Within HSE06, BeZnGe2As4 in I-4, no. 82 is found to have a calculated band gap E_g of 1.29 eV.

Within RS-DDH, Li5HF4 in R-3m, no. 166 is found to have a calculated band gap E_g of 8.69 eV.

Nb2Ru3Co in R-3m, no. 166 was studied in r²SCAN-L, where its calculated band gap E_g equals 0.00 eV.

ZrTi2O6 in Cm (at 7.5 GPa) was studied in DD-RSH-CAM, where its calculated band gap E_g equals 6.01 eV.

Experimentally, Sr3SiO (Pnma) has an optical gap of 0.84 eV (from a Tauc plot for a direct gap, at room temperature, by diffuse reflectance, on a pressed powder). Within PBEsol, Sr3SiO in Imma (remark: doubtful: the gap is so narrow that the bands may be crossed or inverted) is found to have a calculated band gap E_g of 0.06 eV.

In experiments on unstrained NaSbSe2 (Fm-3m), the band gap is 1.3 eV (298 K, approximate). NaSbSe2 in R-3m, no. 166 (lattice fixed to that of NaGdSe2) was studied in PBEsol+SOC, where its calculated band gap E_g equals 0.46 eV.

Within r²SCAN50, Cs2Pd3Se4 in Fmmm, no. 69 (lattice fixed to that of Cs2Ni3Se4) is found to have a calculated band gap E_g of 3.80 eV.

Within DD-r²SCANH, BaSiTeO6 in P-6c2, no. 188 is found to have a calculated band gap E_g of 6.86 eV.

BaSn2 in P6_3/mmc, no. 194 was studied in HSEsol+SOC, where its calculated band gap E_g equals 0.00 eV.

In experiments on unstrained CdAs2 (tetragonal, I4122), the band gap is 1.0 eV. Within HSE06, CdAs2 in I4_122, no. 98 (-1.5% uniaxial deformation along [110]) is found to have a calculated band gap E_g of 0.84 eV.

In experiments on Mg0.5Zn0.5O (alloy), the band gap is 4.5 eV (film, metastable solid solution). MgZnO2 in P4/mmm (-1% uniaxial strain along [110]) was studied in GW (G0W0 from r²SCAN), where its calculated band gap E_g equals 3.88 eV.

Within HSE06, BaScMg2In2 in P-3m1, no. 164 is found to have a calculated band gap E_g of 0.00 eV.

Lu2Ag2Se3S in Cm, no. 8 (under 2 GPa pressure) was studied in TASK, where its calculated band gap E_g equals 2.79 eV.

TaSe2H in R3m, no. 160 was studied in r²SCAN+rVV10, where its calculated band gap E_g equals 1.86 eV.

Au3Ag2Sn in R32, no. 155 was studied in optB86b-vdW, where its calculated band gap E_g equals 0.00 eV.

Within PBEsol, Fe2P-type Pd2Ge (biaxial ε_∥ = +1%, (0001) plane) is found to have a calculated band gap E_g of 0.00 eV.